Computed values

monoclinic FeNdErAs$_{2}$ (C2/m) by PBE → ΔH$_{f}$ -0.9 eV per atom
WReS2Se2 (P-6m2), +2.25% biaxial strain in the (0001) plane by r²SCAN+D3(BJ) → near-Fermi-level density of states (DOS, window half-width ≈ 0.2 eV) 0.619 states/eV per atom, E$_{strain}$ 9.061 meV/atom, direction-averaged in-plane stress σ$_{ip}$ (positive for tension) 2.788 GPa
Hf3VO8 (Cmmm) by PBE (remark: doubtful: it includes the strain energy of another functional's geometry) → ΔH$_{f}$ -3.1 eV per atom
δ′-NbN (P63/mmc) by PBEsol → Debye temperature from elastic constants 718.9 K [experimental value: NbN (hexagonal epsilon-NbN, P63/mmc): Debye temperature = 738 K (ceramic, 300 K, from elastic constants, ultrasonic interferometry)]
fluorite-type Al2Cu (Fm-3m), +1% biaxial strain in the (111) plane by PBEsol → V/N 16 Å³/atom [experimental value: unstrained Al2Cu (I4/mcm): volume = 14.96 Å³/atom (diffraction)]
D022 Pd$_{3}$Nb by CHGNet 0.3.0 (machine-learned potential) → V/N 16 Å³/atom [experimental value: volume = 15.01 Å³/atom (diffraction)]
rhombohedral Ga$_{2}$Pt$_{4}$MnRe (R$\bar{3}$m), external pressure of 1.5 GPa by r²SCAN (remark: doubtful: the cell may not be fully relaxed) → magnetic moment per atom 0.8 μB/atom
tetragonal TaTiPb$_{2}$O$_{6}$ (P4/mmm), uniaxially strained by +1% along [100] by HSE06 (remark: doubtful) → magnetic moment per atom 0.0 μB/atom
cubic TiAs (F$\bar{4}$3m) by PET-OMat-S (machine-learned potential) → energy relative to the P63/mmc phase 646.0 meV/atom
SnNBr, sheet by PBE → frequency of the lowest Γ-point optical mode (negative values denote imaginary frequencies) 51.46 cm-1
trigonal CrIn$_{2}$O$_{6}$ (P$\bar{3}$1m), [0001] axis strained by +3%, remaining dimensions unchanged by PBEsol → average nearest-neighbor distance ⟨d$_{NN}$⟩ 1.925 angstrom, minimum first-shell coordination distance d$_{min}$ of O 1.852 angstrom, longest O–X distance (X = first-shell neighbor) 1.852 angstrom
Mg4SeTe3 (P3m1) by SevenNet-l3i5 (machine-learned potential) → ΔH$_{f}$ -1.0 eV per atom